DFT results

Compound, Space group, System, Method, Calculated electronic band gap [eV], expt.
Hf2CuCo3, "P63/mmc, hexagonal", -, HISS, 0.0, -
MgTiCdGa, "Pmmm, orthorhombic", -0.5% equibiaxial strain in (010), DFT-r2SCAN, 0.0, -
ZrSe2, "R-3m, rhombohedral", lattice fixed to that of SnSe2, HSE06+D3(BJ), 1.1, "unstrained ZrSe2 (1T, P-3m1): band gap 1.2 eV"
Fe3Co3Pd4, "P3m1, trigonal", -, HSE12s, 0.0, -
rhombohedral ScCuO2, -, +1.5% equibiaxial strain in (11-20), DFT-HSE06, 3.6, "unstrained ScCuO2 (3-layer polytype, R-3m): optical gap 3.88 eV (powder, UV-vis absorption spectra)"
Lu2Br5, P21/m, -1.5% uniaxial strain along [010], HSE06+D3(BJ), 0.0, -
Ga4SbAs3, "P63mc, hexagonal", -, DFT-r2SCAN, 0.5, "GaAs0.75Sb0.25 (alloy, F-43m): band gap 1.08 eV (film, 300 K, photoemission)"
ZrNiSi2, "Pmn21, orthorhombic", -, HISS+SOC, 0.0, -
RuO4, "C2/c, monoclinic", -, r2SCANh, 3.3, -
Ba4YSbO8, "Cmmm, orthorhombic", -, GW (G0W0 from HSE06), 5.1, -
Lu2ScAlO6, "C2/m, monoclinic", under uniaxial strain of -3% in the [010] direction, DFT-HSE06, 5.5, -
PtZn7, "Fm-3m, cubic", +1% equibiaxial strain in (110), DFT-r2SCAN, 0.0, -
TiMnRhGe, F-43m, -, DFT-r2SCAN, 0.4, -
C6Br6, P21/c, +0.75% biaxial strain in the (100) plane, r2SCAN50, 6.3, -
CClN, "I4mm, tetragonal", at a pressure of 4.5 GPa, DD-PBE0, 7.8, -
RbMgBiCl6, "P312, trigonal", -, DFT (LDA), 3.8, -